{"compound": "BaS₂ (barium disulfide)", "space_group": "Cmcm", "method": "GGA-PBEsol", "volume [Å3/atom]": 30.4, "experiment": "BaS2 (C2/c): volume = 29.04 Å³/atom (diffraction)"}
{"compound": "rock-salt niobium(IV) carbide", "system": "(001)-oriented surface, d_slab = 9.0 Å", "method": "GGA-PBE", "average nearest-neighbor distance ⟨d_NN⟩ [Å]": 2.145, "z_max − z_min of the slab's atomic positions [Å]": 6.799, "shortest interatomic distance [Å]": 2.050}
{"compound": "RuCoNi", "space_group": "P3m1", "system": "(112̄0)-oriented surface, d_slab = 5.2 Å", "method": "GGA-PBE", "average nearest-neighbor distance ⟨d_NN⟩ [Å]": 2.416, "z_max − z_min of the slab's atomic positions [Å]": 3.686, "shortest interatomic distance [Å]": 2.375}
{"compound": "Ru₇Rh₃", "space_group": "P3m1", "method": "GGA-PBEsol", "a-axis lattice constant [Å]": 2.692, "cell length c [Å]": 21.32}